| Crystal | Symmetry | Case | Method | Remark | Result | measured |
|---|---|---|---|---|---|---|
| trigonal Ti2Si3C5 | #156 | 2 GPa | GLLB-SC | doubtful | hole mass (harmonic mean over directions) 0.876 m_e | - |
| rhombohedral Hg2Mg3S4Se | #160 | - | TPSS | - | electron effective mass 0.12 m_e | - |
| rhombohedral NiFe intermetallic | #166 | - | revPBE | - | density of states within about 0.2 eV of the Fermi level 0.973 states/eV per atom; mean Fermi velocity 3.325 10⁵ m/s; spin polarisation near the Fermi level -67.03 %; largest spin moment on one atom 2.701 μB; energy relative to the P4/mmm structure 72.87 meV/atom | NiFe (alloy, Fm-3m): ordered moment 2.6 μB (for Fe, neutron diffuse scattering) |
| SnO | - | sheet | PBE | - | electron affinity 2.10 eV | - |
| orthorhombic RuNiGeSi | #31 | -3% [100] uniaxial strain | PBEsol | - | volume 13.1 Å³/atom | - |
| monoclinic AgH4GaO4 | #10 | 3 GPa | PBE+D3(BJ) | - | lattice constant a 4.363 Å; lattice constant b 3.127 Å; lattice constant c 6.279 Å; density 4.771 g/cm³; mean distance to the nearest neighbour 1.220 Å; shortest distance from O to its first shell of neighbours 0.971 Å | - |
| WO3 | P4/nmm | - | BLYP | - | shear modulus (Hill average) 81.13 GPa; Young's modulus (Hill average) 203.5 GPa; energy relative to the P6/mmm structure -40.27 meV/atom; Poisson's ratio (Hill average) 0.254; longitudinal speed of sound in a polycrystal 6.121 km/s | - |
| monoclinic Cd3Zn3S5Se | #8 | - | HSE06@PBE | - | computed band gap 2.31 eV | - |
| trigonal magnesium zinc oxide (MgZnO2) | #156 | shear strain of +1.5% between the [1-100] and [11-20] directions | MACE-MPA-0 (machine-learned potential) | - | energy relative to the unstrained cell 0.378 meV/atom; shear stress 0.658 GPa | - |
| tetragonal TiAgAl2 intermetallic | #123 | 6 GPa | PBE | - | density of states within about 0.2 eV of the Fermi level 0.475 states/eV per atom; mean Fermi velocity 4.598 10⁵ m/s | - |
| orthorhombic YScBN3 | #44 | - | PBEsol | doubtful | hole mass (harmonic mean over directions) 1.173 m_e | - |
| trigonal gallium aluminum arsenide (Ga3Al5As8) | #156 | +1.2% (11-20) biaxial strain | PBE0@PBE | - | computed smallest direct gap 2.206 eV | - |